Computed values

Compound & Space group & Case & Functional & Remark & Result & expt. \\
\hline
GaIn3PAs3 & P3m1 & (11-20)-oriented surface, 10.5 Å slab & r2SCAN+D4 & - & calculated lowest direct bandgap 1.339 eV & - \\
La3NPSb & P21/m & - & hybrid DFT (HSE06) & - & calculated lowest direct bandgap 0.200 eV & - \\
Li2CeN2 & P-3m1 & - & N12 & - & calculated lowest direct bandgap 1.179 eV & - \\
RhAsTe & P213 & (001)-oriented surface, 12.3 Å slab & vdW-DF-cx & doubtful: the gap is so narrow that the bands may be crossed or inverted & calculated lowest direct bandgap 0.193 eV & - \\
Zr2N2Se & P63/mmc & - & DFT-LDA & - & calculated lowest direct bandgap 1.438 eV & - \\
Cd2HgO3 & Imm2 & (010) surface, 21.7 Å film & hybrid DFT (HSE06) & - & calculated lowest direct bandgap 0.658 eV & - \\
LaAs2 & P21/c & (001) surface, 15.2 Å film & HISS+SOC & - & calculated lowest direct bandgap 0.991 eV & - \\
Hf3S4SeTe & Cm & sheet, 2 layers & HSE06+D3 & - & calculated lowest direct bandgap 0.902 eV & - \\
K3Sb2 & C2/c & (110)-oriented surface, 6.4 Å slab & sX-LDA & - & calculated lowest direct bandgap 0.264 eV & - \\
AlGa4P4As & I-4m2 & (100)-oriented surface, 5.8 Å slab & hybrid DFT (HSE06) & - & calculated lowest direct bandgap 1.313 eV & - \\
ScKS2 & R-3m & (11-20)-oriented surface, 3.8 Å slab & hybrid DFT (HSE06) & - & calculated lowest direct bandgap 3.893 eV & - \\
Sr6S5Se & C2/m & (010)-oriented surface, 6.4 Å slab & r2SCAN+rVV10 & - & calculated lowest direct bandgap 1.655 eV & - \\
half-Heusler PdZrGe & F-43m & (110)-oriented surface, 4.3 Å slab & DFT (r2SCAN) & - & calculated lowest direct bandgap 0.630 eV & - \\
Al3GaInP5 & Imm2 & (100)-oriented surface, 7.8 Å slab & hybrid DFT (HSE06) & - & calculated lowest direct bandgap 2.411 eV & - \\
Ge2Si & C2 & (100)-oriented surface, 8.3 Å layer with hydrogen surface passivation & SG4 & - & calculated lowest direct bandgap 1.547 eV & - \\
B4PAs2Sb & R3m & - & DFT (PBEsol) & - & calculated lowest direct bandgap 1.667 eV & - \\
MgO2 & Pa-3 & - & HISS & - & calculated lowest direct bandgap 7.937 eV & MgO2 (Pa-3): optical gap 4.41 eV (nanostructure, UV-Vis absorption) \\
SnZrSe4 & Imm2 & isolated sheet, 1-layer & DFT (r2SCAN) & - & calculated lowest direct bandgap 1.302 eV & - \\
OsMgO4 & Cmmm & - & hybrid DFT (HSE06) & - & calculated lowest direct bandgap 1.725 eV; hole eff. mass (directional harmonic avg.) 1.367 m_0 & - \\
SnTiS4 & P21/c & (001)-oriented surface, 6.1 Å slab & hybrid DFT (HSE06) & doubtful: the cells may differ in a second way, such as a distortion that only some of them made, so their differences needn't come from the stated change & calculated lowest direct bandgap 1.841 eV & - \\
SnSr2O2S2 & C2/m & (010)-oriented surface, 7.6 Å slab & hybrid DFT (HSE06) & - & calculated lowest direct bandgap 3.123 eV & - \\
Cs2HOCl & P21/m & - & DFT (PBEsol) & - & calculated lowest direct bandgap 3.820 eV & - \\
GaInNAs & Cm & (010)-oriented surface, 5.5 Å slab & HSE12s & - & calculated lowest direct bandgap 1.045 eV & - \\
HgCd4S4Se & Imm2 & - & DFT (PBEsol) & - & calculated lowest direct bandgap 0.419 eV & - \\
SnAgCsCl6 & P312 & (11-20)-oriented surface, 13.6 Å slab & HSEsol & - & calculated lowest direct bandgap 3.005 eV & - \\
CuKTe & - & thin (11-20)-oriented layer, thickness: approx. 11 Å, indexing: ordered cell, substitution: Cs for outermost K & DFT (r2SCAN) & - & calculated lowest direct bandgap 1.726 eV & - \\
alpha-cristobalite silicon dioxide & P41212 & (001)-oriented surface, 12.3 Å slab & N12-SX & - & calculated lowest direct bandgap 5.711 eV & bulk SiO2 (P42/mnm): optical gap 8.75 eV (single crystal, 290 K, optical absorption threshold) \\
Rh2S3 & Pbcn & (010) surface, 8.9 Å film & HISS & - & calculated lowest direct bandgap 1.022 eV & bulk Rh2S3 (orthorhombic, Pbcn): band gap 0.8 eV (thermal gap) \\
AlInO3 & Pnma & (100)-oriented surface, 10.5 Å slab & hybrid DFT (HSE06) & - & calculated lowest direct bandgap 3.408 eV & - \\
Mg2K2Si2O7 & P-31m & - & hybrid DFT (HSE06) & - & calculated lowest direct bandgap 7.058 eV & - \\
Hf2S3Se & P21/m & isolated sheet, 2 layers thick & MGGAC & - & calculated lowest direct bandgap 1.562 eV & - \\
Al5As2Sb3 & R3m & (11-20) surface, 6.3 Å film & DFT (PBEsol) & doubtful: the gap is so narrow that the bands may be crossed or inverted & calculated lowest direct bandgap 0.034 eV & - \\